## stishovite (SiO2) (space group P42/mnm)
hybrid DFT (HSE06) results
theoretical direct band gap: 7.771 eV
experiment: optical gap 8.75 eV (single crystal, 290 K, optical absorption threshold)

## Ta2MoGe2Si4 (space group C2)
DFT (r2SCAN) results
lattice parameter a: 4.767 angstrom
b lattice parameter: 8.358 angstrom
cell parameter along the c axis: 6.596 angstrom
crystallographic density D_x: 9.042 g/cc
nearest-neighbor distance averaged over all atoms: 2.564 angstrom
β (conventional cell): 90.11 °

## In5ScN6 (space group P31m)
hybrid DFT (HSE06) results
theoretical widest band gap in the vicinity of the Fermi level: 1.623 eV
theoretical ε(lowest unoccupied) − ε(highest occupied): 1.623 eV

## Pd4Ge (space group Cmmm)
hybrid DFT (HSE06) results
density of states within about 0.4 eV of the Fermi energy: 0.305 states/eV per atom

## Cd2K2STe2 (space group C2/m), neutral Vac_Te center, 28-atom cell, from the pure elements
mBEEF results
remark: doubtful: it includes the strain energy of another functional's geometry
energy of formation: 2.33 eV

## Hf2S (dihafnium sulfide) (space group P6_3/mmc), vanadium on the hafnium site, 1 in 16
DFT (r2SCAN) results
substitutional energy: 1.11 eV

## hexagonal cadmium(II) selenide, Ti_Cd center, 12.5% Ti
BEEF-vdW results
total spin moment m_s of the cell: 1.957 μ_B
highest spin moment of any atom: 1.473 μ_B

## Sc6Sn2N (space group Fm-3m), (111) surface, 20.5 Å film
vdW-DF3-opt2 results
theoretical E_g: 0.00 eV

## Pt5RuTi2 (space group Pbam), neutral Ru_Pt center (site 3 of 3), 32-atom cell
hybrid DFT (HSE06) results
density of states within about 0.4 eV of the Fermi energy: 0.401 states/eV per atom

## CaY2Au3 (space group P4/mmm)
hybrid DFT (HSE06) results
remark: doubtful: it includes the strain energy of another functional's geometry
E_f: -0.84 eV/atom

## Sc2C (discandium carbide) (space group P-3m1), (10-10) slab, 5.7 Å film
DFT (PBEsol) results
vacuum work function: 2.71 eV

## Rh2BaP2 (space group I4/mmm), Ni_Rh center, 1 in 10
MACE-MPA-0 (machine-learned potential) results
substitutional energy: 0.51 eV

## Ga4Ni3RuY2 (space group P-4m2), neutral Vac_Ga center (site 1 of 3), 30-atom cell
optB88-vdW results
density of states within about 0.4 eV of the Fermi energy: 0.617 states/eV per atom

## NaO (space group P63/mmc), (11-20) surface, 9.2 Å film
HISS results
remark: doubtful: it includes the strain energy of another functional's geometry
specific surface energy: 0.77 J/m^2

## LaBaNO (space group R3m), neutral Ba_La center, 28-atom cell
hybrid DFT (HSE06) results
theoretical widest band gap in the vicinity of the Fermi level: 1.607 eV
theoretical ε(lowest unoccupied) − ε(highest occupied): 0.069 eV
total spin moment m_s of the cell: 1 μ_B
highest spin moment of any atom: 0.232 μ_B

## cinnabar-type mercury(II) telluride, Mo_Hg center, 1 in 12
SOGGA results
remark: doubtful
total spin moment m_s of the cell: 2.002 μ_B